DFT results

Calculations on Y2GeSiO7 (Cm) (uniaxial [001] strain of +3%, laterally clamped) with HSE06@PBE yield a calculated energy band gap of 6.20 eV.
Calculations on Mn2SbBr (P3m1) with rVV10 yield a volumetric mass density of 5.127 g/cm3, a mean nearest-neighbor separation of 2.650 Å, a lattice constant a of 4.017 Å, a unit cell dimension c of 7.220 Å and a mean Sb-site bond distance (CN = 4) of 2.670 Å.
With HSE06@PBE, we obtain for a 2D sheet of Sn2MgO3 a calculated energy band gap of 3.16 eV.
When GaCuSe2 (I-42d) is measured, the highest zone-centre phonon is 257 cm⁻¹ (polarised infrared reflectivity). Calculations on chalcopyrite GaCuSe2 with MACE-MPA-0 (machine-learned potential) (remark: without LO-TO splitting) yield a top zone-centre optical mode of 223 1/cm.
Calculations on Li2ZnO2 (P-3m1) with CHGNet 0.3.0 (machine-learned potential) yield an atomic volume of 9.0 A^3/atom.
Calculations on YFe4Co2Sn6 (Immm) with DFT (PBE) yield an atomic volume of 17.3 A^3/atom.
As measured, FeCo (Pm-3m) has a volume of 11.66 Å³/atom (diffraction). Calculations on B2 FeCo (Pm-3m) with DFT (PBEsol) yield an atomic volume of 11.1 A^3/atom.
With HSE06@PBE, we obtain for a 2D sheet of MoSe2 a calculated minimum direct energy gap of 1.978 eV.
Calculations on Heusler Co2MnGe with DFT (r2SCAN) (remark: without LO-TO splitting) yield a top zone-centre optical mode of 282 1/cm.
Calculations on Al2YLaO6 (P4/mmm) with DFT (PBE) (remark: doubtful) yield a harmonic mean of the directional hole effective masses of 0.862 m_0.
Calculations on SnGe3Si2N8 (Pm) (+1.6% uniaxial strain along [100]) with PBE+D3(BJ) yield a calculated energy band gap of 2.27 eV.
Calculations on Y2MgTe4 (P-6m2) with DFT (r2SCAN) yield an electron effective mass m* of 0.97 m_0.
Calculations on Ni3Rb2CsF9 (R-3m) with PBE+U yield a net spin moment of 0.13 μB per atom.
Calculations on a 2D sheet of ReTe2 with RPBE yield a vacuum work function of 3.82 eV.
Calculations on Si3As4 (Fd-3m) with MACE-MPA-0 (machine-learned potential) yield a formation enthalpy of 0.11 eV per atom.
With DFT (PBEsol), we obtain for Al2GaN2As (Cm) an atomic volume of 14.0 A^3/atom.
In the lab, Zr3N4 (cubic (c-Zr3N4), I-43d) shows a density of 7.15 g/cm³. Calculations on spinel Zr3N4 with DFT (PBEsol) yield a volumetric mass density of 5.848 g/cm3, a mean nearest-neighbor separation of 2.122 Å, a lattice constant a of 9.081 Å and a mean radius of the first coordination shell around the zirconium site of 2.173 Å.
Calculations on Mg3AsBi (Cmme) (under an applied pressure of 1 GPa) with DFT (PBE) yield a D(E) averaged from about 0.2 eV below to about 0.2 eV above EF of 0.263 states/eV per atom.
With PW91, we obtain for CuPdCo (P3m1) a D(E) averaged from about 0.2 eV below to about 0.2 eV above EF of 1.048 states/eV per atom, a Fermi-surface average of vF of 3.116 10⁵ m/s, a spin polarization P close to the Fermi level of -66.17 % and a maximum site-projected spin moment of 1.809 μ_B.
With DFT (PBEsol), we obtain for BiAlAg6 (Pmm2) a calculated energy band gap of 0.00 eV.
Calculations on a 2D sheet of ZrAsBr (both in-plane lattice constants changed by +1%) with hybrid DFT (HSE06) (remark: doubtful) yield a CBM depth below vacuum of 4.20 eV.
Calculations on InCuO2 (P3m1) (-0.75% biaxial strain parallel to (0001)) with PBEsol+U yield a D(E) averaged from about 0.2 eV below to about 0.2 eV above EF of 0.371 states/eV per atom and a Fermi-surface average of vF of 1.914 10⁵ m/s.
With DFT (PBE), we obtain for Nb2AsP (Imm2) (+2% uniaxial strain along [001]) a longest As bond length in the first coordination shell of 2.661 Å and an average lateral strain of -0.517 %.
With DFT (r2SCAN), we obtain for a 2D sheet of Bi2S3 (both in-plane lattice constants changed by +1%) a calculated minimum direct energy gap of 1.838 eV.